Q: What does r²SCAN give for SiGe [P-4m2, no. 115]?
A: The lattice parameter along the a axis is 3.924 Å and the lattice parameter c is 11.10 Å.

Q: What does LDA give for the CuTiGeSi (1 0 0) surface [P4/nmm, no. 129] (10.8 Å thick) (remark: doubtful: it includes the strain energy of another functional's geometry)?
A: The surface energy is 2.20 J/m2.

Q: What does HSE06 give for the point defect Cd_Te⁰ (site 1 of 3) in Hg6CdSeTe6 [Imm2, no. 44] (28-atom supercell)?
A: The calculated gap between the highest occupied and lowest unoccupied levels is 0.000 eV.

Q: What does HSEsol give for the (001) surface of PuSb [Fm-3m] (6.2 Å film)?
A: The calculated E_gap is 0.00 eV.

Task: estimate the HISS result for the (11-20) facet of CaHfO3 (calcium hafnium oxide) [R-3, no. 148] (5.5 Å thick).
Answer: calculated Eg^dir 5.839 eV

Task: estimate the r2SCAN+SOC result for the (010) surface of Ti3InN [C2/m] (8.3 Å film).
Answer: density of states N(E) averaged over approximately EF ± 0.2 eV 0.881 states/eV per atom

Q: What does r2SCAN+D3(BJ) give for BiPdZr [Pmma, no. 51]?
A: The lattice parameter along the a axis is 4.267 Å, the b is 3.240 Å, the lattice parameter c is 10.33 Å, the calculated density is 9.455 g/cm^3, the average distance from each atom to its closest neighbor is 2.759 Å and the average distance from Pd to its 9 nearest neighbors is 2.805 Å.

Q: What does PET-OMat-S (machine-learned potential) give for the point defect V_Y⁰ (next to 12 Si) in NiY2Si3 [P6/mmm, no. 191] (24-atom supercell, referenced to the pure elements)?
A: The defect formation energy is 4.03 eV.

Q: What does PBEsol give for a neutral Li interstitial in Pb7S2Se2Te3 [C2/m] (42-atom cell) (remark: doubtful)?
A: The net spin magnetisation per cell is 0.208 μB and the maximum site-projected spin moment is 0.011 μB.

Q: What does HSE06+D3 give for a 2D form of Mo3WSe4Te4 [Cm, no. 8] (2L)?
A: The average distance from each atom to its closest neighbor is 2.577 Å, the geometric thickness (center to center of the outermost atoms) is 10.28 Å and the avg. interlayer spacing is 6.813 Å.

Task: estimate the PBEsol result for the point defect Re_Ru in NiRu2Ba3O9 [P-3m1, no. 164] (sublattice concentration 1/4) (remark: not the ground state).
Answer: substitution energy -3.19 eV

Q: What does vdW-DF3-opt1 give for Li3AlCu12 [Im-3m] (remark: doubtful: it includes the strain energy of another functional's geometry)?
A: The formation energy referenced to the Pm-3m phases of LiCu3 and AlCu3 is -8.498 meV atom⁻¹.

Task: estimate the r²SCAN result for a (10-10) film of Hf6Sn2Ge (about 13 Å thick (on the ordered crystal's own axes), with Zn for the outermost Sn).
Answer: calculated E_gap 0.00 eV

Task: estimate the HSE06 result for the (100) surface of LaZnAl [C2/m] (7.6 Å film).
Answer: E_vac − EF 4.03 eV

Q: What does HSE06 give for the point defect O_i⁰ in CuBa4NaC2O10 [I-42m, no. 121] (36-atom supercell, referenced to the pure elements)?
A: The defect formation energy is 1.08 eV.

Task: estimate the PBEsol result for Sn2CeLi [Cmcm, no. 63].
Answer: lattice parameter along the a axis 4.426 Å, b 18.74 Å, lattice parameter c 4.512 Å, calculated density 6.824 g/cm^3, average distance from each atom to its closest neighbor 2.734 Å and minimum interatomic distance 2.472 Å
Experimentally, it has a = 4.445, b = 18.068, c = 4.524 Å (diffraction, on the paper's own axes).

Task: estimate the r²SCAN result for the In2AuYb (0 0 1) surface [Cmcm, no. 63] (3.8 Å thick) (remark: doubtful).
Answer: density of states N(E) averaged over approximately EF ± 0.2 eV 0.967 states/eV per atom

Q: What does revTPSS give for the point defect H_i⁰ in Al7P3As4 [P1, no. 1] (28-atom supercell, referenced to the pure elements) (remark: doubtful: it includes the strain energy of another functional's geometry)?
A: The defect formation energy is 1.70 eV.

Task: estimate the HSE06 result for W substituting for Ta in D022 TaAl3 [I4/mmm] (1 in 9) (remark: doubtful: it includes the strain energy of another functional's geometry).
Answer: substitution energy 0.95 eV

Q: What does r²SCAN give for SnC6Si [I-4]?
A: The average electron effective mass is 0.75 m_e.

Task: estimate the MACE-MPA-0 (machine-learned potential) result for Sn2GeSi2 [C2/m].
Answer: polycrystalline shear modulus in the Voigt-Reuss-Hill approximation 22.50 GPa, isotropic Young's modulus in the Voigt–Reuss–Hill (VRH) scheme 59.87 GPa, Poisson's ratio νH in the Hill approximation 0.330, theoretical Vickers hardness (Hv, empirical model) 3.398 GPa, polycrystalline P-wave velocity 4.382 km/s and transverse acoustic velocity vT in polycrystalline form 2.205 km/s

Q: What does PBEsol give for SrBaGe2N4 [I-4, no. 82]?
A: The C33 is 114.4 GPa, the C44 is 60.69 GPa, the maximum zone-centre vibrational frequency of the computational cell is 758.6 cm^-1, the Poisson's ratio νH in the Hill approximation is 0.305, the polycrystalline P-wave velocity is 5.543 km/s and the transverse acoustic velocity vT in polycrystalline form is 2.937 km/s.

Task: estimate the r2SCAN+D4 result for AuK2Cs3As2 [R-3m, no. 166].
Answer: calculated largest energy gap near the Fermi level 1.445 eV and calculated gap between the highest occupied and lowest unoccupied levels 1.445 eV

Task: estimate the optB88-vdW result for the point defect W_Se⁰ (next to 2 Mo and 1 V) in VMo2WSe8 [Pmm2, no. 25] (24-atom supercell).
Answer: density of states N(E) averaged over approximately EF ± 0.4 eV 0.102 states/eV per atom

Q: What does PBEsol give for the AlRhHf (0 0 1) surface [Pnma, no. 62] (11.2 Å thick)?
A: The calculated E_gap is 0.00 eV.

Q: What does PBEsol give for a neutral O interstitial in Rb2FeSe2O6 [R-3m] (44-atom cell)?
A: The net spin magnetisation per cell is 16 μB and the maximum site-projected spin moment is 3.626 μB.

Q: What does HSE06 give for the point defect H_i⁰ in Al3As2Sb [Pm, no. 6] (48-atom supercell)?
A: The calculated largest energy gap near the Fermi level is 1.519 eV and the calculated gap between the highest occupied and lowest unoccupied levels is 0.000 eV.

Q: What does HSE06 give for the Ir2ZrSi (0 0 1) surface [Cmcm, no. 63] (6.9 Å thick)?
A: The calculated E_gap is 0.00 eV.

Task: estimate the BEEF-vdW result for the point defect Au_Rh in Ni2RhIr [I-4m2, no. 119] (sublattice concentration 1/9) (remark: doubtful: it includes the strain energy of another functional's geometry).
Answer: substitution energy 1.14 eV

Task: estimate the GW (G0W0@r2SCAN) result for Bi2S2Te [R3m, no. 160].
Answer: calculated Eg^dir 1.232 eV

Q: What does SG4 give for Zr3HfS6 [C2/m, no. 12]?
A: The density of states N(E) averaged over approximately EF ± 0.2 eV is 0.463 states/eV per atom.

Q: What does rev-vdW-DF2 give for SnPbK2As2 [P3m1, no. 156] (remark: doubtful: it includes the strain energy of another functional's geometry)?
A: The formation enthalpy is -0.38 eV per atom.